Computed values

HSE12s predicts that NiMgGa [Amm2] has an atomic volume of 16.2 Å³/atom.

WC predicts that La2S2Se [Immm] has an atomic volume of 32.7 Å³/atom.

MACE-MPA-0 (machine-learned potential) gives TlLiZn3O4 [Cm] an atomic volume of 13.2 Å³/atom.

PET-OMAD-S (machine-learned potential) gives Ru2IrAg [Pmmm] an atomic volume of 14.3 Å³/atom.

PBEsol predicts that La2YMg [Pmmm] has an atomic volume of 31.2 Å³/atom.

PBEsol predicts that AgSnSb [F-43m] has an atomic volume of 25.4 Å³/atom.

PBEsol predicts that Rh3Sn [Fmmm] has an atomic volume of 14.9 Å³/atom.

vdW-DF2 predicts that GaAl2B2Sb5 [R3m] has an atomic volume of 27.3 Å³/atom.

HSE06 predicts that LaYO3 (lanthanum yttrium oxide) [C2/m] has an atomic volume of 15.0 Å³/atom.

r²SCAN predicts that Ti5Mo3 [Cmmm] has an atomic volume of 16.2 Å³/atom.

MACE-MPA-0 (machine-learned potential) predicts that Ti2Ir3Ga [P4/mmm] has an atomic volume of 14.8 Å³/atom.

r2SCAN+SOC predicts that Ta2NbRu6Pt3 [C2/m] has an atomic volume of 14.7 Å³/atom.

r²SCAN gives AgInAu2Sn2 [R3m] an atomic volume of 23.3 Å³/atom.

PBEsol predicts that Ti4C5 [I4/m] has an atomic volume of 10.9 Å³/atom.

PET-MAD-S 1.6 (machine-learned potential) gives Ca2YZn3 [P4/mmm] an atomic volume of 23.8 Å³/atom.

r²SCAN gives CaCrMnP2 [I-4m2] (+1.5% biaxial strain in the (100) plane) (remark: doubtful) an atomic volume of 16.9 Å³/atom.

r²SCAN predicts that ZnSnSe [P3m1] has an atomic volume of 22.5 Å³/atom.

PBEsol predicts that Y2NiPtC [P4/mmm] has an atomic volume of 17.2 Å³/atom.

LDA gives CsPbCO3F [P-6m2] an atomic volume of 16.7 Å³/atom. Measurements on it find a volume of 18.35 Å³/atom (293 K, diffraction).

r²SCAN gives Ba3SrAg4Te6 [Cm] an atomic volume of 33.1 Å³/atom.

AM05 predicts that A15 V3Ge [Pm-3n] has an atomic volume of 13.0 Å³/atom. As measured, V3Ge (Pm-3n) has a volume of 13.69 Å³/atom (diffraction).

rev-vdW-DF2 gives RbK2NaI4 [P2/m] an atomic volume of 42.8 Å³/atom.

r²SCAN predicts that ScTiSi [P4/nmm] has an atomic volume of 18.1 Å³/atom.

r2SCAN+rVV10 predicts that B19 TiPd has an atomic volume of 15.3 Å³/atom. Experimentally, TiPd (Pm-3m) has a volume of 16.08 Å³/atom (diffraction).